Calculated properties

We ran DFT-PBE on MoReSn2S8 (P3m1) (-3% biaxial strain in the (0001) plane, other dimensions held) and found that its theoretical band-gap energy is 0.0 eV.
We ran DFT (LDA) on Pb2ZrSnO6 (I4mm) and found that its V/N is 14 Å3/atom.
We ran DFT-r2SCAN on SnSi$_6$C$_3$ (Cm) and found that its V/N is 14 Å3/atom.
We ran DFT-r2SCAN on NbN (Fm-3m) (remark: without LO-TO splitting) and found that its ω$_{max}$(Γ) is 352 cm-1.
We ran GLLB-SC on ScGeBi$_3$Te$_7$ (P3m1) and found that its effective mass of electrons is 0.21 m_e.
When MoTiSi2 (P-6m2) is calculated with DFT-PBE, the heat of formation is -0.4 eV atom⁻¹.
We ran rev-vdW-DF2 on MoVTe$_4$ (P-6m2) (ε$_{biax}$ = -0.75% in the (0001) plane) and found that its a-axis length is 3.532 angstrom, its lattice parameter c is 13.87 angstrom, its density is 7.287 g/cm^3, its average nearest-neighbor distance is 2.712 angstrom, its smallest first-neighbour distance of tellurium is 2.693 angstrom and its longest Te–neighbour distance in the first coordination sphere is 2.730 angstrom.
We ran PET-OMat-S (machine-learned potential) on La2BiTiO6 (Fm-3m) and found that its V/N is 15 Å3/atom.
When Ru3AuAlB7 (Pm) is calculated with DFT-PBE (remark: doubtful: it includes the strain energy of another functional's geometry), the heat of formation is 0.0 eV atom⁻¹.
When SiO$_2$ (I-4) (ε$_{biax}$ = -0.75% in the (110) plane) is calculated with PET-OMAD-S (machine-learned potential), the V/N is 16 Å3/atom. As measured, unstrained SiO2 (P3121) has a volume of 12.56 Å³/atom (diffraction).
We ran PBEsol+D3(BJ) on a sheet of Ga4TeSeS2 (+2% biaxial strain in its plane) and found that its theoretical band-gap energy is 1.4 eV.
We ran DFT-PBE on Al$_2$NP (P3m1) (remark: without LO-TO splitting) and found that its ω$_{max}$(Γ) is 712 cm-1.